compound; space group; case; functional; remark; top zone-centre optical mode [cm⁻¹]; measured
HfZrO4; P-4m2; -; PBE; without LO-TO splitting; 642; -
YSc2N3; P-3m1; +1.6% uniaxial strain along [1-100], other dimensions held; PET-OMAD-S+D3(BJ) (machine-learned potential); without LO-TO splitting; 638; -
SnSi5; P-3m1; lattice fixed to that of GeSi5; PET-OMAD-S (machine-learned potential); without LO-TO splitting; 515; -
InSb; P63mc; on the lattice of GaSb; MACE-MPA-0 (machine-learned potential); without LO-TO splitting; 227; unstrained InSb (zincblende, F-43m): highest zone-centre phonon 179.6 cm⁻¹ (300 K, polarized micro-Raman)
L12 FeNi3; Pm-3m; -; r²SCAN; without LO-TO splitting; 289; -
LuLaF6; P2/m; -; r²SCAN; without LO-TO splitting; 456; -
ordered Sn0.2Si0.8C; P3m1; -; GFN1-xTB (tight binding); without LO-TO splitting; 877; -
InAlAsP; P3m1; -; PBE; without LO-TO splitting; 396; -
TiGeSiO6; P2; -; MACE-MPA-0 (machine-learned potential); without LO-TO splitting; 1011; -
MnPtCu; P3m1; -; PET-OMat-S (machine-learned potential); "not the ground state; without LO-TO splitting"; 251; -
Ba2SbI; P3m1; -; PET-OMat-S (machine-learned potential); without LO-TO splitting; 108; -
MgZn2Te3; Imm2; +3% biaxial strain in the (001) plane, other dimensions held; PBEsol; without LO-TO splitting; 236; -
Ti4GeC3; P-43m; -; GFN1-xTB (tight binding); without LO-TO splitting; 582; -
AuAgB4C4; P2/m; -; PET-MAD-S 1.6 (machine-learned potential); without LO-TO splitting; 1048; -
LaBi2FeO6; R3; -; PET-OMat-S (machine-learned potential); without LO-TO splitting; 554; -
Li6CS; P-6m2; -; PBE; without LO-TO splitting; 531; -